Calculated properties

r2SCAN meta-GGA predicts that Pb₂SnHf₃O₉ (P3̄m1, No. 164) (remark: doubtful) has a ⟨dNN⟩ of 2.198 angstrom and a cell parameter along the c axis of 7.165 angstrom. PBE0@PBE predicts that an atomically thin sheet of ZrS₂ (-0.75% uniaxial strain along a shortest lattice vector) has a theoretical direct band gap of 3.477 eV. DFT (PBE) predicts that Nb7WCN5 (Amm2) has an enthalpy of formation of -0.83 eV atom⁻¹. DFT (PBE) gives Pd₄GePb (P6̄m2, No. 187) an average DOS within approximately ±0.2 eV of the Fermi level of 0.514 states/eV per atom. r2SCAN+rVV10 predicts that PbBeS₂ (I4/mcm, No. 140) has a frequency of the lowest Γ-point optical mode (negative values denote imaginary frequencies) of -57.85 cm⁻¹. r2SCAN meta-GGA gives Ba₃MnNbO₇ (Aea2, No. 41) a total magnetic moment per atom of 0.33 μ_B/atom. r2SCAN meta-GGA gives C15 Laves phase BaPd₂ (Fd3̄m, No. 227) a frequency of the lowest Γ-point optical mode (negative values denote imaginary frequencies) of 82.56 cm⁻¹. GFN1-xTB (tight binding) predicts that willemite-II Si₃N₄ (-3% biaxial strain in the (110) plane) has an average volume per atom of 10.0 Å3/atom. Experimentally, unstrained Si3N4 (P63/m) has a volume of 10.39 Å³/atom (150 K, diffraction). WC predicts that L12 PtNi3 (Pm-3m) (on the lattice of PtCu3) (remark: doubtful) has an average DOS within approximately ±0.2 eV of the Fermi level of 1.661 states/eV per atom and an average vF of 2.312 10⁵ m/s. DFT-LDA gives a sheet of Mo3SnSe8 an average DOS within approximately ±0.2 eV of the Fermi level of 0.333 states/eV per atom. DFT (PBE) gives Co5Cu3 (P-6m2) (+2.4% biaxial strain in the (0001) plane, other dimensions held) (remark: doubtful) a strain energy of 14.82 meV atom⁻¹. SevenNet-l3i5 (machine-learned potential) gives BaSrAs (I4/mmm, No. 139) an elastic stiffness constant C44 of 8.11 GPa. PET-OMAD-S (machine-learned potential) gives Mg3Cu3Bi4 (P-43m) a frequency of the lowest Γ-point optical mode (negative values denote imaginary frequencies) of -43.27 cm⁻¹. DFT-LDA predicts that InSc₂N₃ (P3̄m1, No. 164) has an enthalpy of formation of -1.58 eV atom⁻¹. DFT (PBE) predicts that ZrNbN₂ (P4/mmm, No. 123) has an average volume per atom of 11.6 Å3/atom. HSE06@PBE predicts that pyrochlore Cd₂Ta₂O₇ (+4.5% biaxial strain in the (110) plane) has a theoretical E_gap of 3.21 eV. Measurements on unstrained Cd2Ta2O7 (Fd-3m) find a band gap of 3.35 eV. Stillinger-Weber (force field) predicts that ordered Cd₀.₅Hg₀.₅Te (P4̄m2, No. 115) (at 3 GPa) (remark: without LO-TO splitting) has an ω_max(Γ) of 205 cm⁻¹. DFT (PBE) gives tetragonal BaFe2As2 (I4/mmm) (+2% uniaxial strain along [110]) (remark: doubtful) an average volume per atom of 19.9 Å3/atom. Experiment gives unstrained BaFe2As2 (I4/mmm) a volume of 20.43 Å³/atom (293 K, diffraction). HSE06@PBE gives an atomically thin sheet of MoTe₂ (-0.8% uniaxial strain in its plane, at right angles to a shortest lattice vector) a theoretical direct band gap of 1.781 eV. DFT (PBEsol) gives Mg3Sn (P63/mmc) (remark: without LO-TO splitting) an ω_max(Γ) of 251 cm⁻¹. MACE-MPA-0 (machine-learned potential) gives LiCu₃O₂ (Pn3̄m, No. 224) (remark: without LO-TO splitting) an ω_max(Γ) of 344 cm⁻¹. r2SCAN+rVV10 gives VFeP₂S₆ (C2, No. 5) (+1% biaxial strain in the (001) plane) a largest atomic spin magnetic moment of 3.304 Bohr magnetons. LAK predicts that a sheet of Sb4S3Te3 (+0.5% biaxial strain in its plane) (remark: doubtful) has a conduction band minimum below the vacuum level of 4.95 eV. DFT (PBE) gives PdFeZn₂ (P4/mmm, No. 123) an average volume per atom of 13.7 Å3/atom. GLLB-SC gives Zn2As3I (C2/c) (-0.75% uniaxial strain along [010]) a theoretical direct band gap of 1.823 eV. DFT (PBEsol) gives InGeSbTe4 (I-4m2) (at 2 GPa) an a of 5.912 angstrom, a cell parameter along the c axis of 11.57 angstrom, a crystallographic density Dx of 6.728 g/cm3, a ⟨dNN⟩ of 2.910 angstrom, a shortest Sb–X distance (X in the first shell) of 2.956 angstrom and a longest Sb–neighbour distance in the first coordination sphere of 3.012 angstrom. When InGeSbTe4 (trigonal) at ambient pressure is measured, the density is 6.4722 g/cm³ (X-ray density from lattice parameters). DFT-LDA gives ordered NiSi₀.₂₅Ge₀.₇₅ (Pm, No. 6) (-2.4% biaxial strain in the (100) plane, other dimensions held) an average DOS within approximately ±0.2 eV of the Fermi level of 0.255 states/eV per atom, a strain energy of 18.05 meV atom⁻¹ and an avg. in-plane stress (+ = tension) of -10.23 GPa. HSE06@PBE predicts that Hf₂ZrSi₃N₈ (P1, No. 1) (+2% biaxial strain in the (010) plane) has a theoretical E_gap of 3.83 eV. DFT (PBEsol) gives ordered Ga₀.₈₇₅Al₀.₁₂₅P (P3m1, No. 156) (-1% biaxial strain in the (0001) plane) an effective mass of electrons of 0.32 m0. HSE06 hybrid DFT predicts that TiO2 (P42/nmc) (on the lattice of HfO2) has a theoretical E_gap of 3.27 eV. As measured, unstrained TiO2 (phase not stated) has a band gap of 3.0 eV (298 K). PBE+D3(BJ) predicts that orthorhombic SiS2 (Ibam) has an effective mass of electrons of 0.91 m0. DFT-LDA gives Ag₃CuCl₂Br₂ (R3̄m, No. 166) an average volume per atom of 19.2 Å3/atom.